Simulation summary

PBEsol predicts that rhombohedral TiTa2GeC4 (space group #160) has a density of states within about 0.2 eV of the Fermi level of 0.175 states/eV per atom.
GW (G₀W₀@PBE) gives Hf3ZrO8 (space group P-4m2) (-3% biaxial strain in the (110) plane, other dimensions held) a calculated band gap of 5.79 eV.
r2SCAN predicts that tetragonal Al2CS (space group #122) has a lattice constant a of 5.009 Å, a lattice constant c of 9.676 Å, a density of 2.682 g/cm³ and a mean distance to the nearest neighbour of 2.059 Å.
M11-L gives tetragonal Sc5Sb4Se (space group #87) (+1.5% uniaxial strain along [100], other dimensions held) a density of states within about 0.2 eV of the Fermi level of 0.357 states/eV per atom.
PBEsol+DMFT predicts that tetragonal CaCoGe (space group #129) has a calculated band gap of 0.00 eV.
HSEsol predicts that beta-WO3 (space group #60) has a calculated smallest direct gap of 2.705 eV. Measurements on WO3 (P21/c) find a smallest direct gap of 3.5 eV (direct optical gap, photoelectrochemical).
MEAM (force field) predicts that MnFe6 (space group C2/m) (remark: not the ground state) has a volume of 11.9 Å³ per atom.
HSE06 predicts that B2 NiMn (space group #221) (+0.5% biaxial strain in the (001) plane) has a magnetic moment of 2.50 μB per atom.
r2SCAN predicts that cubic Mg2Ge has a bulk modulus of 57 GPa. Measurements on it find a bulk modulus of 54.6 GPa (single crystal, from measured single-crystal elastic constants).
EAM (force field) predicts that tetragonal Co4AgPd (space group #123) has an elastic constant C44 of 84.38 GPa, a Poisson's ratio (Hill average) of 0.350, a longitudinal speed of sound in a polycrystal of 4.964 km/s, a transverse speed of sound in a polycrystal of 2.384 km/s and an elastic Debye temperature of 339.9 K.
r2SCAN gives monoclinic ZrNi5 (space group #12) a density of states within about 0.2 eV of the Fermi level of 0.988 states/eV per atom.
PET-OMat-S (machine-learned potential) predicts that cubic Pt7Si (space group #225) (remark: without LO-TO splitting) has a highest zone-center phonon of 200 cm⁻¹.
MACE-MPA-0 (machine-learned potential) predicts that orthorhombic La4Ir3Ge (space group #25) has a lowest optical phonon at the zone centre (negative if imaginary) of 36.28 cm⁻¹.
PBEsol predicts that monoclinic SnBi4S7 (space group #8) (-4.5% uniaxial strain along [100], other dimensions held) has an energy relative to the unstrained cell of 9.824 meV/atom and a uniaxial stress, positive in tension of -2.928 GPa.
PBEsol predicts that cubic Sr4Te3S (space group #221) (remark: without LO-TO splitting) has a highest zone-center phonon of 148 cm⁻¹.
r2SCAN+SOC predicts that orthorhombic Ta12RhAuSb2 (space group #25) (+1.6% biaxial strain in the (001) plane) has a volume of 18.2 Å³ per atom.